Computed values

DFT (r2SCAN) predicts that Ba2TiPtO6 (Fm-3m) has a calculated smallest direct gap of 1.278 eV.

MACE-MPA-0 (machine-learned potential) gives YTaN2 (P63/mmc) a shear modulus (Hill average) of 153.5 GPa, a Young's modulus (Hill average) of 386.6 GPa, an elastic constant C11 of 496.1 GPa, an elastic constant C12 of 187.6 GPa, an elastic constant C13 of 147.5 GPa and an elastic constant C33 of 457.6 GPa.

DFT (r2SCAN) predicts that PdInSn (F-43m) has a density of states within about 0.4 eV of the Fermi level of 0.354 states/eV per atom.

DFT (r2SCAN) gives Ru3Ga (I4/mmm) a density of 11.34 g/cm³, a mean distance to the nearest neighbour of 2.625 Å, a lattice constant a of 3.712 Å, a lattice constant c of 7.928 Å and a mean distance from the Ru site to its 12 nearest neighbours of 2.685 Å.

DFT-PBEsol gives ordered Mg0.4Zn0.6S (I-4m2) a lowest optical phonon at the zone centre (negative if imaginary) of 55.78 cm⁻¹, a mean electronic relative permittivity of 5.239, a long-wavelength refractive index (mean over directions) of 2.289 and a birefringence (extraordinary less ordinary index) of -0.036.

DFT (r2SCAN) predicts that ordered Ti0.2Zr0.8 (R-3m) has a lowest optical phonon at the zone centre (negative if imaginary) of -87.37 cm⁻¹.

DFT-PBEsol gives Rh2IrSb (I4/mmm) an elastic constant C13 of 201.8 GPa, an elastic constant C33 of 356.0 GPa, an elastic constant C44 of 88.89 GPa and a Poisson's ratio (Hill average) of 0.389.

hybrid DFT (HSE06) gives cubic perovskite barium zirconate (+1% strain applied along the [001] axis) a calculated band gap of 4.61 eV. In the lab, unstrained BaZrO3 (perovskite, Pm-3m) shows a band gap of 5.0 eV (powder, optical spectroscopy).

AM05 gives Pt7Ni (Fm-3m) an energy of formation of -0.03 eV per atom.

DFT (r2SCAN) gives KRhF6 (R-3) a lowest optical phonon at the zone centre (negative if imaginary) of -326.1 cm⁻¹.

PET-OMat-S (machine-learned potential) predicts that ordered Ga0.5Al0.5Sb (Pmm2) has a volume of 30.1 Å³ per atom.

DFT-PBEsol gives PbSWO6 (P3) an elastic constant C33 of 44.56 GPa, an elastic constant C44 of 24.89 GPa, a Poisson's ratio (Hill average) of 0.279, a longitudinal speed of sound in a polycrystal of 3.354 km/s, a transverse speed of sound in a polycrystal of 1.857 km/s and an elastic Debye temperature of 252.2 K.